Simulation summary

hybrid DFT (HSE06) run on V8CrRe in C2/m (remark: doubtful: it relaxed to a cell whose proportions differ from the given one's by over 8%) finished: ΔH_f = -0.06 eV atom⁻¹
WC run on AgCu5Mo2Ti2 in P4mm, tetragonal (remark: doubtful: it includes the strain energy of another functional's geometry) finished: ΔH_f = 0.08 eV atom⁻¹
optPBE-vdW run on AlPSeZn in R3m, rhombohedral finished: ΔH_f = -0.71 eV atom⁻¹
DFT (LDA) run on BiGaO6Se in P312, trigonal finished: ΔH_f = -1.45 eV atom⁻¹
MACE-MPA-0 (machine-learned potential) run on Ca5O15Sb3Ta in P3m1, trigonal finished: ΔH_f = -2.44 eV atom⁻¹
rVV10 run on CaAuSb in P63mc (remark: doubtful: it includes the strain energy of another functional's geometry) finished: ΔH_f = -0.78 eV atom⁻¹
PET-MAD-S 1.6 (machine-learned potential) run on PdZr in P4/nmm, tetragonal finished: ΔH_f = -0.59 eV atom⁻¹ [experiment: PdZr (Cm): formation enthalpy = -0.6353 eV/atom (high-temperature mixing calorimetry at 1400 K)]
hybrid DFT (HSE06) run on In2STe2 in Imm2, orthorhombic finished: ΔH_f = -0.48 eV atom⁻¹